HgZn3Au4Zr8 (Immm, No. 71); DFT-r2SCAN; E_f: -0.39 eV/atom
NiCo3 (P-6m2, No. 187), +1% biaxial strain in the (0001) plane, other dimensions held; DFT-PBEsol; mean NN distance: 2.453 Å; smallest first-neighbour distance of nickel: 2.463 Å; first-shell Ni bond distance (max.): 2.487 Å
CoFeB2 (Amm2, No. 38), +1% biaxial strain in the (100) plane; optB86b-vdW; computed band-gap energy: 0.00 eV
C4H12Cl2PtS2 (P21/c); HSE06+D3; lattice parameter a: 8.372 Å; b-axis lattice constant: 5.967 Å; c lattice constant: 11.30 Å; density: 2.644 g/cc; mean NN distance: 1.328 Å; interaxial angle β in the conventional cell: 119.7 ° [measured: a = 8.464 Å (single crystal, 295 K, single-crystal X-ray diffraction, on the paper's own axes)]